First-principles data

orthorhombic Co2HfSi (space group Cmcm) by DFT (r2SCAN) → magnetic moment 0.00 μB per atom
Lu2MnSi4 (space group Amm2) by DFT (r2SCAN) → largest site-resolved magnetic moment 1.68 μ_B, μ0M 0.00 T, absolute DOS spin polarization at EF 0.00 %, E(lowest non-FM order) − E(FM) -71 meV per magnetic atom
trigonal TiSnS2 (space group P-3m1), (0001) facet by r2SCAN+rVV10 → electron work function 5.73 eV
tetragonal Fe2AlB2 (space group P4/mbm) by DFT (r2SCAN) → K0 250 GPa; vs experiment: Fe2AlB2 (Cmmm): bulk modulus = 162.4 GPa (298 K, mechanical resonance)
orthorhombic LuBi2Cu3O3Se3 (space group Pmmn), (0 1 2) facet by DFT (r2SCAN) → surface energy σ 0.54 J/m²
rhombohedral Au3Ti8N6 (space group R-3m) by DFT (r2SCAN) → volumetric mass density 8.78 g/cm^3, crystal binding energy relative to isolated atoms 5.99 eV per atom, DOS at the Fermi level 0.46 per eV per atom
K4PtO5 (space group C2), (010) surface by DFT (r2SCAN) (remark: may be polar) → surface energy σ 0.17 J/m²
monoclinic CsLiWO4 (space group Cc) by hybrid DFT (HSE06) → calculated smallest direct gap 6.27 eV, calculated energy gap including spin-orbit interaction 6.27 eV
triclinic Pd13Si2 (space group P-1), (0 1 2) facet by DFT (r2SCAN) → surface energy σ 1.51 J/m²
orthorhombic Ba3ZnO (space group Pnma) by DFT (r2SCAN) → shear modulus 15 GPa, Young's modulus 39 GPa
β-B2O3 (space group Cmc21), (100) surface by DFT (r2SCAN) → surface energy σ 0.81 J/m²; vs experiment: B2O3 (phase not stated): mean surface energy = 0.096 J/m² (solid)
monoclinic Ag4Hg4V3O12(AsO4) (space group C2) by DFT (r2SCAN) → calculated energy gap 1.52 eV
rhombohedral Ni2Si3P3 (space group R-3), (02-21) facet, non-spin-polarized by DFT (r2SCAN) → electron work function 4.74 eV
Ru4AlGe3 (space group Pmmm), (100) surface by RPBE (remark: on the first side of (100), next to Ru) → RPBE dissociative adsorption energy of H2 (adjacent fragments) -0.24 eV
trigonal ordered Cs0.5Na0.5Tl3Sr6O8 (space group P3m1) by r2SCAN+rVV10 → K0 38 GPa
orthorhombic ordered HfGe0.5Si1.5 (space group Pmmn), compare: mixture by DFT (LDA) → V_LDA 15.89 A^3/atom, E_form calculated within the LDA -0.641 eV per atom